Computed values

We ran PET-OMAD-S (machine-learned potential) on Ba2GaNbO6 (space group Fm-3m, no. 225) and found that its Hill shear modulus is 83.08 GPa, its isotropic Young's modulus in the Voigt–Reuss–Hill (VRH) scheme is 212.1 GPa, its elastic modulus C11 is 238.7 GPa, its elastic modulus C12 is 118.0 GPa, its elastic modulus C44 is 102.9 GPa and its ν (Hill average) is 0.277.
We ran HSE06 on HfRhP (space group P-62m, no. 189) (remark: doubtful: it includes the strain energy of another functional's geometry) and found that its formation energy per atom is -1.4 eV per atom.
When TaMoW2 (space group Fm-3m, no. 225) is calculated with HSE06 (remark: doubtful), the average Fermi velocity is 9.462 10⁵ m/s.
We ran PBEsol on KAlSe2 (space group C2, no. 5) and found that its ⟨ε∞⟩ is 3.642 and its mean long-wavelength refractive index is 1.908.
As measured, Bi2Te3 (R-3m) has a volume of 33.87 Å³/atom (diffraction). We ran vdW-DF-C09 on alpha-dibismuth tritelluride and found that its mean atomic volume is 34 Å^3/atom.
We ran HSE06 on Y2Pd2PBiO2 (space group P4mm, no. 99) and found that its formation energy per atom is -1.9 eV per atom.
When YTeF (space group P6_3mc, no. 186) (fixed YSeF cell) is calculated with PBEsol+D3(BJ), the lowest zone-center optical phonon frequency (negative if imaginary) is -32.53 1/cm, the ⟨ε∞⟩ is 7.437, the mean long-wavelength refractive index is 2.727 and the ne − no is 0.065.
Experiment gives MgSe (rock salt, Fm-3m) at ambient pressure a density of 4.21 g/cm³. We ran PBEsol on magnesium selenide (space group P2_1/m, no. 11) (external pressure of 1.5 GPa) and found that its ρ is 3.791 g cm⁻³, its average nearest-neighbour interatomic distance is 2.537 Å and its mean radius of the first coordination shell around the magnesium site is 2.668 Å.
When In2Al2PAs3 (space group P-4m2) is calculated with HSE06, the calculated smallest valence-to-conduction band gap at the same k-point is 1.661 eV.
When Au2GeO3 (space group Cc, no. 9) is calculated with r²SCAN, the formation energy per atom is -0.7 eV per atom.
We ran PBEsol on CsRbCd2P2 (space group P4mm) (remark: doubtful) and found that its total (electronic + ionic) dielectric constant is 17.
We ran r²SCAN on TiIr2In (space group I4/mmm, no. 139) and found that its calculated bandgap energy is 0.0 eV.
We ran M08-SO on CdZnIn4O8 (space group R3m, no. 160) (+1.6% biaxial strain in (0001), no Poisson relaxation) and found that its calculated bandgap energy is 4.6 eV.
We ran SevenNet-0+D3(BJ) (machine-learned potential) on K2ScSbTe3S (space group Pm, no. 6) and found that its S-wave velocity of the polycrystalline material is 1.665 km/s and its θD^el is 176.6 K.
We ran r2SCAN-L on TiMo3 (space group Fm-3m, no. 225) and found that its mean atomic volume is 16 Å^3/atom.
When ScAgSe2 (space group C2/m, no. 12) (fixed ScAgS2 cell) is calculated with TASK, the calculated bandgap energy is 0.7 eV.